First-principles data

BaMgAg2Nb2O8 in P-3 by B1WC => calculated smallest direct gap 4.170 eV
C2H16Ga9N in P2_1 by rVV10 => density 2.864 g/cm³, mean distance to the nearest neighbour 1.485 Å, lattice constant a 6.471 Å, lattice constant b 11.26 Å, lattice constant c 10.94 Å, β of the conventional cell 97.46 °
Na2ZnSnSSe3 in Cm by PBEsol => lowest optical phonon at the zone centre (negative if imaginary) 64.96 cm⁻¹
Ta2VSnSe8 in P3m1 by LDA (remark: doubtful: it includes the strain energy of another functional's geometry) => formation energy -0.59 eV/atom
YFeZn5 in P4/mmm by MACE-MPA-0 (machine-learned potential) (remark: not the ground state) => volume 18.1 Å³/atom
In4AlN3As2 in Cm by r²SCAN => lattice constant a 12.41 Å, lattice constant b 3.717 Å, lattice constant c 9.385 Å, density 6.087 g/cm³, mean distance to the nearest neighbour 2.172 Å, β of the conventional cell 121.3 °
IrAsTe in Pca2_1, uniaxial [010] strain of -2.25% by r2SCANh => onset of strong absorption (10 per μm) 2.456 eV, reflectance at 589 nm 41.48 %, refractive index at 589 nm 4.617, extinction coefficient at 589 nm 0.064, refractive index at 193 nm 2.026, extinction coefficient at 193 nm 2.858
CoAu3Sn4 in P-3m1 by OFR2 (remark: doubtful: it includes the strain energy of another functional's geometry) => formation energy -0.14 eV/atom
V2Zr3S3Se7 in P3m1 by rev-vdW-DF2 => net magnetic moment 0.15 μB/atom
CClN in Pmmn, pressure: 4.5 GPa by mBEEF => calculated band gap 5.79 eV
sodium hexafluorotantalate in Fm-3m by r²SCAN => calculated band gap 7.01 eV
TaNi3 in P6_3/mmc by HSE06 => density of states within about 0.2 eV of the Fermi level 0.354 states/eV per atom
HgTl2PbBr4 in C2/m by HSE06 (remark: doubtful: it includes the strain energy of another functional's geometry) => formation energy -0.87 eV/atom
calcium indium sulfide in I422 by AK13 => mean electronic relative permittivity 4.808, long-wavelength refractive index (mean over directions) 2.193, birefringence (extraordinary less ordinary index) 0.264
MgGaSiN3 in Cc, biaxially strained by -1% in the (001) plane by HSE06 => longest distance from Si to its first shell of neighbours 1.776 Å, strain normal to the (001) plane 0.609 %
NiAs-type platinum monobismuthide by HISS+SOC => volume 22.4 Å³/atom; vs experiment: volume 22.13 Å³/atom (diffraction)
Ba3In2Se6 in I4/mmm by r²SCAN => density of states within about 0.4 eV of the Fermi level 0.169 states/eV per atom
ZnZrN2 in I4_1/amd by PBEsol => density 6.732 g/cm³, mean distance to the nearest neighbour 2.193 Å, lattice constant a 4.374 Å, lattice constant c 9.521 Å, mean distance from the Zn site to its 6 nearest neighbours 2.311 Å
FeCo2Ga in Fm-3m, +1.6% equibiaxial strain in (001), other strain components zero by r²SCAN => density of states within about 0.2 eV of the Fermi level 0.472 states/eV per atom, mean Fermi velocity 4.353 10⁵ m/s, spin polarisation near the Fermi level -22.14 %, largest spin moment on one atom 2.944 μB, energy relative to the unstrained cell 7.427 meV/atom, mean in-plane stress, positive in tension 6.387 GPa
Ru3Al2B2 in Cmmm by r²SCAN => formation energy -0.52 eV/atom
ZrTa3Sn2 in Fmm2 by OFR2 (remark: doubtful: it includes the strain energy of another functional's geometry) => formation energy 0.10 eV/atom
In2AlN3 in P3m1 by PBEsol => calculated band gap 0.34 eV
SrAuGe3 in I4mm by PBEsol (remark: doubtful) => lattice constant c 10.20 Å
Na3Al3Ga2N6 in P-6 by LDA => formation energy -0.56 eV/atom